Within DFT-PBEsol, La2YScO6 (space group P21/c) (-0.8% biaxial strain in the (001) plane) is found to have a mean atomic volume of 14 Å^3/atom.
Cu₂TiS₂Te (space group Imm2) was studied in PBEsol+DMFT, where its largest persistent d-electron local moment in the paramagnet equals 0.046 μB and its largest unscreened (instantaneous) d-shell local moment equals 1.533 μB.
Within DFT-PBEsol, ZrTiPd₂Si₄ (space group Pm) is found to have a cell parameter a of 4.842 Å, a length of lattice vector b of 3.737 Å, a c of 6.725 Å, a volumetric mass density of 6.335 g/cc, an average nearest-neighbor distance of 2.474 Å and a β (conventional cell) of 90.31 deg.
Zn3Mg2S4Se (space group I-4m2) was studied in DFT-r2SCAN, where its volumetric mass density equals 3.518 g/cc, its average nearest-neighbor distance equals 2.386 Å, its cell parameter a equals 3.911 Å, its c equals 27.89 Å and its mean bond length between the Mg site and its 4 nearest neighbours equals 2.482 Å.
Within HSEsol, Al2STe2 (space group Imm2) is found to have a theoretical smallest valence-to-conduction band gap at the same k-point of 3.348 eV and a hole conductivity effective mass (directional harmonic mean) of 0.564 m_e.
AuPd₂In₂ (space group I4mm) was studied in PET-OMat-S (machine-learned potential), where its bulk modulus equals 87 GPa.
La₄Zn₄Al₃In (space group Pm) (-2.25% axial strain in the [100] direction) was studied in DFT-PBEsol, where its near-Fermi-level density of states (DOS, window half-width ≈ 0.4 eV) equals 0.627 states/eV per atom, its energy relative to the unstrained structure equals 2.920 meV/atom and its uniaxial stress σ (positive in tension) equals -1.811 GPa.
Within DFT (LDA), CuGa₄AlTe₈ (space group P-42m) (+1.5% axial strain in the [001] direction) is found to have a theoretical E_gap of 0.2 eV.
Within r2SCAN0, CaBr₂ (space group R-3m) is found to have a theoretical E_gap of 6.8 eV.
Within rev-vdW-DF2, anorpiment (As₂S₃) (space group P-1) is found to have a theoretical E_gap of 1.6 eV. Measurements on As2S3 (amorphous, glass) find a band gap of 2.4 eV (approximate value).
Cd₆S₅Te (space group R3) (+0.5% axial strain in the [1-100] direction) was studied in Stillinger-Weber (force field), where its mean atomic volume equals 26 Å^3/atom.
Within DFT-r2SCAN, PtRu5Al6 (space group Cmmm) is found to have an enthalpy of formation of -0.8 eV atom⁻¹.
Within DFT-r2SCAN, NiSi2 (space group Fm-3m) (+0.75% biaxial strain in the (001) plane) (remark: without LO-TO splitting) is found to have a highest phonon wavenumber at q = 0 (without LO–TO splitting) of 345 cm-1.
Within GFN1-xTB (tight binding), anatase TiO2 (space group I41/amd) (+2.25% shear strain between [001] and [100]) is found to have a theoretical smallest valence-to-conduction band gap at the same k-point of 1.789 eV. Measurements on unstrained TiO2 (anatase, I41/amd) find a smallest direct gap of 3.5 eV.
Within DFT-r2SCAN, SrCu (space group R-3m) ((0001) biaxial strain, ε = +1.5%) is found to have a mean atomic volume of 32 Å^3/atom.
WCo₃Si₅ (space group I-4m2) was studied in HISS+SOC, where its theoretical E_gap equals 0.0 eV.
Within rSCAN, V₃CuN (space group Pm-3m) (in the Co₃CuN lattice) is found to have a near-Fermi-level density of states (DOS, window half-width ≈ 0.2 eV) of 0.811 states/eV per atom.
BaYLiSSe₂ (space group Cmcm) was studied in DFT-r2SCAN, where its me* equals 0.46 m_e.
Within r2SCAN+D3(BJ), PO2 (space group P21/c) is found to have a mean atomic volume of 12 Å^3/atom.
NiAgIn₄ (space group P4/mmm) was studied in SevenNet-l3i5 (machine-learned potential), where its elastic stiffness coefficient c44 equals 13.48 GPa, its Poisson's ratio (Voigt–Reuss–Hill average) equals 0.382, its polycrystalline P-wave velocity equals 3.147 km/s, its shear sound speed (polycrystalline) equals 1.375 km/s and its Debye temperature from elastic constants equals 162.8 K.
MgLaScO₄ (space group Aem2) was studied in SevenNet-l3i5+D3(BJ) (machine-learned potential), where its mean atomic volume equals 13 Å^3/atom.
PbZnTe₂ (space group R-3m) was studied in DFT-r2SCAN, where its near-Fermi-level density of states (DOS, window half-width ≈ 0.2 eV) equals 0.111 states/eV per atom.
Within DFT (LDA), Ti₂VMoTe₈ (space group Pmm2) (remark: doubtful: it includes the strain energy of another functional's geometry) is found to have an enthalpy of formation of -0.4 eV atom⁻¹.
YCo₅ (space group P6/mmm) (+1% axial strain in the [11-20] direction) was studied in SevenNet-0 (machine-learned potential), where its energy relative to the unstrained structure equals 0.466 meV/atom and its uniaxial stress σ (positive in tension) equals 1.071 GPa.
KLiTlAs (space group R3m) was studied in DFT-HSE06, where its theoretical E_gap equals 1.1 eV.
Within MACE-MPA-0 (machine-learned potential), Bi2GeO5 (space group Cmc21) (-1.2% uniaxial strain along [010]) is found to have a mean atomic volume of 15 Å^3/atom. As measured, unstrained Bi2GeO5 (Cmc21) has a volume of 14.46 Å³/atom (diffraction).
ScNiGa (space group P-62m) was studied in DFT-r2SCAN, where its enthalpy of formation equals -0.7 eV atom⁻¹.
Within AM05, A15 Mo3Pt (space group Pm-3n) is found to have a mean atomic volume of 15 Å^3/atom. As measured, it has a volume of 15.50 Å³/atom (diffraction).
L12 TiPd₃ ((111) biaxial strain, ε = -2.4%) was studied in DFT-HSE06, where its frequency of the lowest Γ-point optical mode (negative values denote imaginary frequencies) equals 122.9 cm-1.
Within DFT-r2SCAN, PdSe2 (space group Pnnm) is found to have a near-Fermi-level density of states (DOS, window half-width ≈ 0.2 eV) of 0.541 states/eV per atom.
orthorhombic SrCuO₂ ([001], [100] shear strain component = +1.12%) was studied in DFT-PBEsol, where its theoretical E_gap equals 0.0 eV. Measurements on unstrained SrCuO2 (Cmcm) find a band gap of 1.42 eV (single crystal, 300 K, polarized absorption).
CoNi12Cu3 (space group P4/mmm) was studied in DFT-r2SCAN, where its mean atomic volume equals 11 Å^3/atom.